First-principles data

As measured, Sr2CaMoO6 (P21/c) has an optical gap of 2.7 eV (at room temperature, from the onset of optical absorption).
Task: estimate the HSE06 hybrid DFT result for Sr2CaMoO6 [C2/m].
Answer: theoretical band gap 3.76 eV

Task: estimate the HSE06 hybrid DFT result for HfPb₂SiO₈ [I4̄m2, #119] (using the HfSn₂SiO₈ cell parameters).
Answer: theoretical band gap 3.23 eV

Q: What does CAM-B3LYP+SOC give for BeCuAgGeS₄ [I4̄, #82]?
A: The theoretical band gap is 4.55 eV.

In experiments on Ti3Ir (A15, Pm-3n), the band gap is 0 eV (a metal, no gap).
Q: What does r2SCAN meta-GGA give for Ti₃Ir [Immm, #71]?
A: The theoretical band gap is 0.00 eV.

Experiment gives unstrained ZrAl3 (tetragonal, I4/mmm) a band gap of 0 eV (a metal, no gap).
Q: What does optB88-vdW give for L12 ZrAl₃ [Pm3̄m, #221] (using the ZrPt₃ cell parameters)?
A: The theoretical band gap is 0.00 eV.

Task: estimate the HSE06 hybrid DFT result for Cu₃PtCd₈ [Pm3̄m, #221].
Answer: theoretical band gap 0.00 eV

Task: estimate the HSE06 hybrid DFT result for In₂CF₂ [P3̄m1, #164].
Answer: theoretical band gap 0.40 eV

Task: estimate the HSE12s result for LaAlCO [P6₃mc, #186].
Answer: theoretical band gap 1.96 eV

Q: What does HSE06 hybrid DFT give for Zr4CdGa [I422] (-2% uniaxial strain along [110])?
A: The theoretical band gap is 0.00 eV.

Q: What does r2SCAN meta-GGA give for AgScGeS₄ [I4̄, #82] (using the AgAlGeS₄ cell parameters)?
A: The theoretical band gap is 1.85 eV.

Task: estimate the r2SCAN+D3(BJ)-ATM result for HfSe2I2 [C2/m].
Answer: theoretical band gap 1.57 eV

Task: estimate the HSE06 hybrid DFT result for BaV₂O₆ [C222, #21].
Answer: theoretical band gap 4.51 eV

Q: What does r2SCAN meta-GGA give for W6MoSn [Pm-3] (on the lattice of Nb6MoSn)?
A: The theoretical band gap is 0.00 eV.

Task: estimate the GGA-PBEsol result for Zr₂Se [P6₃/mmc, #194] ((112̄0)-plane biaxial strain: +1%).
Answer: theoretical band gap 0.00 eV

Q: What does HSE06 hybrid DFT give for ZnGa2SiP4 [I-42m]?
A: The theoretical band gap is 2.17 eV.

Task: estimate the GGA-PBEsol result for ordered Sn₀.₁₂₅Si₀.₈₇₅ [R3m, #160].
Answer: theoretical band gap 0.00 eV

Q: What does optB88-vdW give for V₆C₃N [R3, #146]?
A: The theoretical band gap is 0.00 eV.

Q: What does HSE06 hybrid DFT give for RbLi₂YCl₆ [R3̄, #148] (at p = 4 GPa)?
A: The theoretical band gap is 6.61 eV.

In experiments on P3N5 (amorphous), the optical gap is 5.1 eV (film, approximate value).
Q: What does GGA-PBEsol give for gamma-P₃N₅ [Imm2, #44] (-2% uniaxial deformation along [100])?
A: The theoretical band gap is 2.56 eV.

Q: What does r2SCAN meta-GGA give for VPtGe [P2₁/m, #11] ((100) plane strained biaxially by +4.5%, remaining dimensions unchanged)?
A: The theoretical band gap is 0.00 eV.

Task: estimate the HSE06 hybrid DFT result for Pb₂InO₃F [P4/nmm, #129].
Answer: theoretical band gap 2.96 eV

Task: estimate the evGW@r2SCAN result for MgS₂ [Pa3̄, #205] ((001)-plane biaxial strain: +2%).
Answer: theoretical band gap 4.67 eV

Q: What does rev-vdW-DF2 give for PtSSe [C2/m, #12] ((100)-plane biaxial strain: +1.2%)?
A: The theoretical band gap is 0.44 eV.

Q: What does HSE06 hybrid DFT give for Mg₂YRu₂ [I4/mmm, #139]?
A: The theoretical band gap is 0.00 eV.

Q: What does GGA-PBEsol give for In₃Ga₃Sb₂P₄ [Cm, #8] (remark: doubtful: the gap is so narrow that the bands may be crossed or inverted)?
A: The theoretical band gap is 0.02 eV.

Task: estimate the HSE06+D3(BJ) result for AsSe₄SF [P1, #1].
Answer: theoretical band gap 1.49 eV

Task: estimate the r2SCAN+SOC result for Hf₅GaN₄ [I4/m, #87] (at p = 6 GPa).
Answer: theoretical band gap 0.00 eV

In experiments on CaF2 (Fm-3m), the band gap is 12.2 eV (fluorite, low temperature).
Task: estimate the B3PW91 result for fluorite CaF₂.
Answer: theoretical band gap 9.72 eV

Q: What does DFT-LDA give for Ge3SnO8 [C2/m]?
A: The theoretical band gap is 1.29 eV.

Q: What does HSE06 hybrid DFT give for MgLaNi2Bi2 [P-3m1]?
A: The theoretical band gap is 0.00 eV.

Q: What does HSE06 hybrid DFT give for Ca₃YLu₂Ir₆ [Cmmm, #65]?
A: The theoretical band gap is 0.00 eV.

Q: What does GW (G0W0 from r2SCAN) give for Mg3ZnSTe3 [Pmm2]?
A: The theoretical band gap is 2.97 eV.